DFT-PBE run on LaNi2BO6 (R32) finished: V/N = 10.4 Å^3/atom
GFN1-xTB (tight binding) run on Sn3Si2 (Cm), -1% biaxial strain in the (001) plane finished: V/N = 28.1 Å^3/atom
DFT-r2SCAN run on TiFe (Pm-3m) finished: V/N = 12.7 Å^3/atom [expt.: volume = 13.18 Å³/atom (diffraction)]
DFT-PBE run on rhombohedral LaAlO3 (R-3c), +2% biaxial strain in the (0001) plane finished: V/N = 11.6 Å^3/atom [expt.: unstrained LaAlO3 (R-3c): volume = 11.05 Å³/atom (diffraction)]
MACE-MPA-0 (machine-learned potential) run on RbLaCuO3 (Imm2), at 4 GPa finished: V/N = 15.3 Å^3/atom
PET-MAD-S 1.6 (machine-learned potential) run on cubic CsO4Cl (F-43m), +2.4% biaxial strain in the (001) plane finished: V/N = 21.0 Å^3/atom [expt.: unstrained CsO4Cl (F-43m): volume = 21.01 Å³/atom (diffraction)]
PET-OMat-S (machine-learned potential) run on Pb2ZrTiO6 (lead zirconate titanate 50/50) (P4mm), -2.4% biaxial strain in the (001) plane finished: V/N = 14.7 Å^3/atom
DFT-r2SCAN run on Ta3CN2 (C2/m), +0.5% uniaxial strain along [100] finished: V/N = 10.9 Å^3/atom
revPBE+D3(BJ) run on InAlPSb (Pmm2), +2% biaxial strain in the (001) plane finished: V/N = 27.0 Å^3/atom
vdW-DF-cx run on AlBN2 (Amm2), at 2 GPa finished: V/N = 9.8 Å^3/atom
DFT-PBE run on HfZrVO6 (P3m1) finished: V/N = 10.4 Å^3/atom
CHGNet 0.3.0+D3(BJ) (machine-learned potential) run on Zn2SSe (P-4m2) finished: V/N = 21.0 Å^3/atom